r2SCANh gives lead zirconium titanium oxide (Pb2ZrTiO6) in #87 a calculated band gap of 3.22 eV. Vashishta (force field) predicts that 10H-CSi in #156 (-2% uniaxial strain along [0001]) has a volume of 10.2 Å³ per atom. Experiment gives unstrained CSi (P3m1) a volume of 10.34 Å³/atom (diffraction). DFT (PBE) gives Ge2RuSi2Zr in #5 (-3% uniaxial strain along [010]) (remark: doubtful: the average over energy may be far from the value at the Fermi level itself, and can even change the other way) a density of states within about 0.2 eV of the Fermi level of 0.293 states/eV per atom. SCAN predicts that magnesium cadmium calcium oxide (Mg2CdCaO4) in #8 has a mean electron mass of 0.34 electron masses. DFT (PBE) predicts that GaInSeTe in #127 has a volume of 29.0 Å³ per atom. DFT (PBE) predicts that Cd3HgTe4 in R3m has a volume of 36.4 Å³ per atom. DFT (PBE) predicts that scandium gallium carbide (Sc3GaC) in #221 has a lowest optical phonon at the zone centre (negative if imaginary) of 129.6 cm⁻¹. PET-OMat-S (machine-learned potential) predicts that TlMnLaMoO6 in F-43m has a volume of 13.5 Å³ per atom.